1. Hf$_{2}$PdSb$_{3}$ [P$\bar{4}$m2], (001) surface plane: DFT-PBEsol WF 4.74 eV
2. Al$_{2}$MnO$_{4}$ spinel [Fd$\bar{3}$m]: r2SCAN+U phonon mean free path at 50% cumulative lattice thermal conductivity at 300 K (BTE, r2SCAN+U) 57.3 nm, Γ$_{4ph}$/Γ$_{total}$ of heat-carrying phonons at 300 K (r2SCAN+U, BTE) 2.9 %
3. La$_{4}$O$_{24}$Te$_{3}$Ti$_{5}$ [P1]: r2SCANh computed lowest direct bandgap 3.17 eV, computed E$_{g}$ (with SOC) 3.13 eV, crystallographic density D$_{x}$ 5.43 g/cm^3, energy relative to competing phases 9 meV per atom
4. ordered Ba$_{0.5}$Sr$_{0.5}$PbO$_{3}$ [Pmc2$_{1}$]: DFT (r2SCAN) bulk modulus 120 GPa
5. Ga$_{4}$Zr$_{5}$ [P6$_{3}$/mcm]: r2SCAN, for the best-conducting or the mean polarisation (remark: above a zero of ε1 at 2.29 eV that is too damped to count) lowest plasmon energy for the electric field along the most conductive direction or averaged over directions 16.55 eV
6. Mg9V10O24 [P-1]: r2SCAN+U formation enthalpy -2.68 eV/atom
7. Mn3O4 [I41/amd]: Boltzmann equation in r2SCAN+U proportion of κ$_{lat}$ due to intermode phonon tunnelling at 300 K (Boltzmann transport, r²SCAN+U) 4.00 %, r2SCAN+U average phonon linewidth-to-frequency ratio at 300 K 1.5 %
8. Ni$_{2}$Ru [Immm], (015) surface plane: DFT (r2SCAN) E$_{surf}$ 2.38 J m⁻²
9. AlO$_{4}$Ta [C2/m]: hybrid DFT (HSE06) computed lowest direct bandgap 6.11 eV, computed E$_{g}$ (with SOC) 5.78 eV
10. Ga$_{2}$SbSe$_{4}$ [P4/nnc]: r2SCAN+rVV10 V/N 26.3 A^3/atom
11. B$_{2}$Fe$_{6}$Si [P$\bar{6}$2m]: DFT (r2SCAN) V/N 10.2 A^3/atom
12. Nb$_{2}$Rh$_{5}$ [Cmmm], (151) surface plane: DFT (r2SCAN) E$_{surf}$ 2.58 J m⁻²
13. ordered Mg$_{0.5}$Hg$_{0.5}$S [I$\bar{4}$2d]: HSEsol V/N 23.6 A^3/atom
14. NTi$_{2}$Zr [Cmmm], (021) surface plane: DFT (r2SCAN) WF 3.39 eV
15. CaCsO$_{3}$Tl [Cmcm]: DFT (r2SCAN) optical dielectric constant calculated with r2SCAN 3.46
16. hexagonal close-packed Zn, no spin: DFT (r2SCAN) formation enthalpy 0.00 eV/atom
17. CNTi$_{2}$ [R$\bar{3}$m], species: O2: DFT (r2SCAN) energy liberated on incorporation of O$_{2}$ 7.87 eV per molecule, relative mass taken up as O$_{2}$ in the first step 13.1 %
18. BaCuN [C2/c]: DFT (r2SCAN) absolute ratio of negative- to positive-Grüneisen mode contributions to thermal expansion at 300 K, calculated with r²SCAN 1 %, r2SCAN full-QHA average linear CTE at 300 K 12.9 10⁻⁶/K
19. COSc$_{2}$ [R$\bar{3}$m]: r2SCAN, for the best-conducting or the mean polarisation ħω at interband Im ε = 1 (best-conducting or mean polarization) 0.46 eV
20. chalcopyrite As$_{2}$GeZn, (211) surface plane: DFT (r2SCAN) E$_{surf}$ 0.77 J m⁻²
21. WMn3B4 [Pm], (101) surface: DFT (r2SCAN) E$_{surf}$ 2.75 J m⁻²
22. BeCd$_{3}$S$_{4}$ [I$\bar{4}$2m]: hybrid DFT (HSE06) computed lowest direct bandgap 2.70 eV, crystallographic density D$_{x}$ 4.46 g/cm^3, energy relative to competing phases 38 meV per atom
23. In$_{2}$Se$_{4}$Sn [C2/m]: r2SCAN+rVV10 bulk modulus 46 GPa
24. AlCoFe$_{6}$ [R$\bar{3}$m]: DFT (r2SCAN) bulk modulus 174 GPa
25. CdO$_{3}$Zn$_{2}$ [Cc]: B3LYP formation enthalpy -1.47 eV/atom
26. Hg2SiSe4 [I-42m]: r2SCAN+rVV10 aa component of the lattice thermal conductivity tensor at 300 K (BTE with r2SCAN force constants) 0.74 W/(m K), BTE-calculated b-direction phonon thermal conductivity κ$_{ph}$ at 300 K in r2SCAN 0.74 W/(m K), r2SCAN BTE lattice thermal conductivity along c at 300 K 0.79 W/(m K), r2SCAN BTE mean free path Λ$_{50}$ at 50% thermal conductivity accumulation at 300 K 47.4 nm, κ$_{L}$ (avg., isotopically pure, 300 K, r2SCAN-BTE) 0.76 W/(m K), relative weight of four-phonon processes in the scattering of heat-conducting phonons at 300 K (r2SCAN Boltzmann transport) 26.5 %
27. Mg$_{2}$N$_{3}$W [C2/c]: hybrid DFT (HSE06) computed energy gap 0.00 eV
28. zircon-type AsLuO$_{4}$: hybrid DFT (HSE06) (remark: without LO-TO splitting) highest optical phonon frequency at Γ 911 cm⁻¹ [experiment: highest zone-centre phonon = 905 cm⁻¹ (polarised Raman)]
29. CrSi$_{3}$V$_{12}$ [Pmmm]: DFT (r2SCAN) (remark: the magnetic order is undecided) net magnetization 0.06 Bohr magnetons per atom
30. As$_{2}$Ga$_{2}$O$_{7}$Sr [R32]: hybrid DFT (HSE06) electronic part of the relative permittivity (ε$_{el}$) 2.94, lowest zone-centre optical mode frequency 48 cm⁻¹, ω$_{max}$(Γ) with LO–TO splitting 987 cm⁻¹
31. Ge$_{3}$Y$_{4}$ [I$\bar{4}$3d]: DFT-PBEsol G-modulus 46 GPa, Young's modulus E 114 GPa
32. Cd4Te3S [R3m]: DFT (r2SCAN) computed energy gap 0.67 eV